{"formula": "BaNb2O6", "sg": "Pmma", "xc": "r2SCANh", "mean atomic volume [Å^3/atom]": 14.0, "measured": "BaNb2O6 (P21/c): volume = 13.86 Å³/atom (diffraction)"}
{"formula": "TmPtGa", "sg": "#62", "xc": "DFT-r2SCAN", "mean atomic volume [Å^3/atom]": 18.7}